| Formula | Symmetry | Case | Theory | est. first 4f-to-5d transition energy of Ce(III) in absorption [eV] |
|---|---|---|---|---|
| K7La5H2O10 | No. 164 | - | r2SCAN+U ΔSCF, scaled to measurement | 2.57 |
| Ba3Mo2O6N2 | No. 166 | - | r2SCAN+U ΔSCF, scaled to measurement | 3.44 |
| Sr3Lu2Si3O12 | No. 230 | site: Sr | PBEsol ΔSCF, scaled to measurement | 2.57 |
| LaYI3Br3 | No. 146 | - | r2SCAN+U ΔSCF, scaled to measurement | 3.31 |
| BaMgSiO4 | No. 173 | - | r2SCAN+U ΔSCF, scaled to measurement | 3.75 |
| LaYI4Br2 | No. 5 | - | r2SCAN+U ΔSCF, scaled to measurement | 3.24 |
| Gd6Al9SiO23N | No. 5 | - | r2SCAN+U ΔSCF, scaled to measurement | 1.89 |
| CsBa2Sr4Ca2H5S6 | I4/mmm | - | r2SCAN+U ΔSCF, scaled to measurement | 2.16 |
| Ca10Ac5P4NI20 | No. 1 | site: Ac5 | PBEsol ΔSCF, scaled to measurement | 2.70 |
| Rb2LiLaH6 | No. 225 | - | r2SCAN+U ΔSCF, scaled to measurement | 2.10 |
| BaCa(CO3)2 | No. 150 | - | PBEsol ΔSCF, scaled to measurement | 3.54 |
| Rb2GdScO4 | No. 60 | - | r2SCAN+U ΔSCF, scaled to measurement | 2.11 |